Compound, Space group, System, experimental value, Method, Remark, Result
SnCd5, "R32, no. 155", -1% biaxial strain in the (0001) plane, -, LDA, -, DOS within ~0.2 eV of EF 0.401 states/eV per atom
Zn5Pt3, "Pmm2, no. 25", +0.75% biaxial strain in the (001) plane, -, MACE-MPA-0 (machine-learned potential), -, total energy per atom referenced to zero strain 0.889 meV atom⁻¹; average of the two in-plane principal stresses (tension taken as positive) 1.278 GPa
RuSi2, "Fm-3m, no. 225", -, -, SevenNet-0 (machine-learned potential), without LO-TO splitting, highest optical phonon frequency at Γ 255 cm^-1
In2Ga2PBi3, "Pmm2, no. 25", -, -, RPBE, doubtful: it includes the strain energy of another functional's geometry, formation energy per atom -0.03 eV per atom
NbZrHfN3, "Imm2, no. 44", on the lattice of HfTiNbN3, -, r2SCAN, -, computed band gap 0.00 eV
Ga2InAlO6, "P-3m1, no. 164", -, -, SevenNet-0+D3(BJ) (machine-learned potential), -, cell volume per atom 10.8 Å3/atom
AlLi, P-6m2, on the lattice of AlZn, -, PET-MAD-S 1.6 (machine-learned potential), -, lowest optical phonon frequency at Γ (imaginary shown as negative) 239.3 cm^-1
CoGe2, "Cmce, no. 64", -0.5% biaxial strain in the (001) plane, "unstrained CoGe2 (phase not stated): band gap = 0 eV (metallic, no gap)", LDA (VWN), -, computed band gap 0.00 eV
NaLi2F3, P21/m, -, -, LDA (VWN), doubtful: it includes the strain energy of another functional's geometry, relative energy E_rel (reference: P2/m ordering) -20.76 meV atom⁻¹
PtZrS2Se2, -, "two-dimensional crystal, +0.8% biaxial strain in its plane", -, SevenNet-0 (machine-learned potential), -, total energy per atom referenced to zero strain 0.717 meV atom⁻¹; avg. in-plane σ2D (tension > 0) 0.367 N/m
2H-GaCuO2, -, -, GaCuO2 (delafossite): optical gap = 3.6 eV (direct absorption edge), HSEsol, -, computed band gap 2.43 eV
Mn2ScYO6, "P-3m1, no. 164", -, -, r2SCAN, -, total magnetic moment per atom 0.80 μB/atom
cubic CsGeI3, -, -, -, r2SCAN, -, formation energy per atom -1.07 eV per atom
Hg2SSe, R-3m, -, -, PBEsol, -, unit-cell parameter a 3.938 Å; c-axis lattice parameter 19.38 Å; crystal density 9.803 g cm⁻³; average nearest-neighbour interatomic distance 2.771 Å
SiGe, Cm, -, -, PBEsol, -, bulk modulus 82 GPa
Ge5HfN8, "R-3m, no. 166", -, -, SevenNet-l3i5+D3(BJ) (machine-learned potential), -, formation energy per atom -0.33 eV per atom
SnCs2F6, "P-3m1, no. 164", -, -, WC, -, cell volume per atom 19.2 Å3/atom
GeZrO4, "P-4m2, no. 115", -, "GeZrO4 (I41/a): highest zone-centre phonon = 802 cm⁻¹ (powder, Raman spectroscopy)", LDA+U, without LO-TO splitting, highest optical phonon frequency at Γ 719 cm^-1
AlIn2B3N6, "P-6, no. 174", -, -, HSE06, -, computed band gap 3.18 eV
Cu9NiPt2, "P4/mmm, no. 123", "-3% biaxial strain in the (110) plane, other dimensions held", -, PW91, -, total energy per atom referenced to zero strain 29.27 meV atom⁻¹; average of the two in-plane principal stresses (tension taken as positive) -13.63 GPa
VTiTa2Ge4, "P2/m, no. 10", -, -, PBE, -, DOS within ~0.2 eV of EF 0.691 states/eV per atom; spin polarization P close to the Fermi level 7.73 %; maximum site-projected spin moment 0.934 Bohr magnetons
CrBiKO3, "Imm2, no. 44", -, -, PBE, -, total magnetic moment per atom 0.48 μB/atom
GaTe, -, "sheet, +3% uniaxial strain in its plane, at right angles to a shortest lattice vector", -, WC, -, electron affinity χ 4.08 eV
GeSSe, P-3m1, -, -, PBE+D3(BJ), -, bulk modulus 39 GPa